Simulation summary

HSE06+D3 predicts that HgCr₂Se₄ (space group Fd3̄m) (remark: D3 may have made this false) has a theoretical Eg^dir of 0.57 eV. Experimentally, it has a band gap of 0.84 eV (spinel, 300 K, optical measurements).
LDA predicts that haydeeite (Cu₃Mg(OH)₆Cl₂) (remark: in its own antiferromagnetic order) has a net magnetization of 0.00 μ_B/atom.
r2SCANh gives brucite Mg(OH)₂ (remark: the highest polar mode's) a TO phonon frequency at Γ of 3889 1/cm.
HSE06+D3 predicts that T′-Nd₂CuO₄ (space group I4/mmm) (remark: 4f levels left out) has a theoretical band-gap energy of 2.39 eV.
vdW-DF3-opt2 gives diamond-cubic Ge (space group Fd-3m) (remark: without LO-TO splitting) an ω_max(Γ) of 278 1/cm. As measured, it has a highest zone-centre phonon of 300.5 cm⁻¹ (diamond cubic, 300 K, micro-Raman spectroscopy).
rev-vdW-DF2 gives Cs₂Ag₂TiS₄ (space group P4₂/mcm) a theoretical band-gap energy of 1.50 eV. In experiments on it, the optical gap is 2.44 eV (at an unstated temperature, from optical measurements).
revTPSS predicts that FeBr₂ (space group P3̄m1) has an E_form of -0.45 eV atom⁻¹. As measured, FeBr2 (P-3m1) has a formation enthalpy of -249.8 kJ/mol (298 K).
r2SCAN0 predicts that α-TeO2 (space group P41212) (remark: of the electrons alone, at long wavelengths) has a refractive index of 2.09 and a birefringence of 0.117. Experiment gives it a refractive index of 2.26 (at 633 nm) and a size of the birefringence of 0.16 (paratellurite, single crystal, at 589 nm).